DFT results

crystal, space group, case, functional, remark, result, experiment
hcp palladium, -, -1% biaxial strain in the (10-10) plane, r²SCAN, -, wavenumber of the lowest-lying optical phonon at the Brillouin zone centre (negative if imaginary) 57.86 1/cm, -
BiSbTe2, P3m1, -3.6% biaxial strain in the (0001) plane, PBE+D3(BJ), doubtful, energy relative to the unstrained structure 18.86 meV per atom, -
AgCrHfS4, P2/m, -, GGA-PBEsol, -, net spin moment 0.43 μ_B/atom, -
delta-tungsten mononitride, P-6m2, -1.5% biaxial strain in the (11-20) plane, SCAN, -, N(E) within ~0.2 eV of EF 0.461 states/eV per atom; mean Fermi velocity ⟨vF⟩ 7.652 10⁵ m/s; energy relative to the unstrained structure 12.12 meV per atom; mean in-plane stress σ∥ (positive = tensile) -12.96 GPa, -
Ta3V3N4, P4mm, -, PET-OMat-S (machine-learned potential), -, isotropic shear modulus μ (Hill approximation) 94.59 GPa; Hill Young's modulus EH 256.1 GPa; elastic tensor component C11 475.6 GPa; elastic tensor component C12 255.9 GPa; elastic tensor component C13 173.9 GPa; elastic tensor component C33 477.9 GPa, -
CaF2-type nickel disilicide, -, at 3 GPa, SevenNet-0 (machine-learned potential), -, average volume per atom 13.1 Å³ per atom, NiSi2 (Fm-3m) at ambient pressure: volume = 13.17 Å³/atom (diffraction)
WTe2 (tungsten(IV) telluride), Pmn21, -, LDA, -, N(E) within ~0.4 eV of EF 0.302 states/eV per atom, -
RbFeInF6, Imma, -, PBE+U, -, average volume per atom 18.3 Å³ per atom, -
tetragonal potassium chlorostannate, -, -, r²SCAN, -, a-axis lattice constant 6.973 Å; c lattice constant 10.32 Å; ρ_calc 2.711 g/cm^3; mean NN distance 2.631 Å; shortest Sn–X distance (X in the first shell) 2.442 Å; longest Sn–neighbour distance in the first coordination sphere 2.456 Å, "a = 7.058, c = 9.978 Å (diffraction); K2SnCl6 (cubic, Fm-3m): density = 2.71 g/cm³"
D022 titanium trialuminide, -, -, GGA-PBEsol, -, N(E) within ~0.2 eV of EF 0.437 states/eV per atom; mean Fermi velocity ⟨vF⟩ 4.590 10⁵ m/s, -
ScVZn2, P4/mmm, no spin, GGA-PBEsol, -, N(E) within ~0.4 eV of EF 0.932 states/eV per atom; relative energy vs. FM start 13.80 meV per V atom, -
Ni4TiPbO8, F-43m, on the lattice of Ni4TiGeO8, GGA-PBEsol, -, wavenumber of the lowest-lying optical phonon at the Brillouin zone centre (negative if imaginary) 110.2 1/cm, -
Fe3Pt6Ni2Ag, C2/m, +1.2% biaxial strain in the (010) plane, SevenNet-0 (machine-learned potential), -, energy relative to the unstrained structure 3.596 meV per atom; mean in-plane stress σ∥ (positive = tensile) 3.408 GPa, -
ScPb2BiO6, Pmm2, -, r²SCAN, doubtful: the gap is so narrow that the bands may be inverted, harmonic mean of the directional hole effective masses 0.648 m₀, -
Ge2SeTe, R-3m, -, HSE06@PBE, -, theoretical Eg 0.44 eV, -
Cd3ZnS4, P-43m, +1% biaxial strain in the (001) plane, Stillinger-Weber (force field), -, wavenumber of the lowest-lying optical phonon at the Brillouin zone centre (negative if imaginary) 129.0 1/cm, -
ZrSn3O8, P2, -, LDA+U, -, electron effective mass 0.29 m₀, -
Au2SO4 (aurous sulfate), -, two-dimensional structure, PBE+D3(BJ)-ATM, -, E_vac − E_CBM 4.15 eV, -
Ba2SrZr3O9, P-3m1, -, rigid-ion Morse (force field), -, isotropic shear modulus μ (Hill approximation) 102.6 GPa; Hill Young's modulus EH 258.9 GPa; elastic tensor component C11 310.8 GPa; elastic tensor component C12 104.0 GPa; elastic tensor component C13 127.8 GPa; elastic tensor component C33 285.3 GPa, -
Ba4Hf3ZrO10S2, P4mm, +2% biaxial strain in the (001) plane, GGA-PBE, -, a-axis lattice constant 6.078 Å; c lattice constant 9.243 Å; ρ_calc 6.808 g/cm^3; mean NN distance 2.339 Å; shortest Ba–X distance (X in the first shell) 2.979 Å; longest Ba–neighbour distance in the first coordination sphere 3.047 Å, -
rock salt barium monoselenide, Fm-3m, +1.6% biaxial strain in the (001) plane, rev-vdW-DF2, -, average volume per atom 37.4 Å³ per atom, unstrained BaSe (Fm-3m): volume = 35.94 Å³/atom (diffraction)
ScZrRu3Ni3, P-4m2, +0.8% uniaxial strain along [110], GGA-PBEsol, -, average strain perpendicular to the loading direction -0.256 %, -
Ir2GeSi, Pmn21, -2% uniaxial strain along [100], r²SCAN, -, N(E) within ~0.2 eV of EF 0.398 states/eV per atom, -
Sn3Ge3Si4, Imm2, +3.6% biaxial strain in the (100) plane, PET-OMAD-S (machine-learned potential), -, average volume per atom 26.1 Å³ per atom, -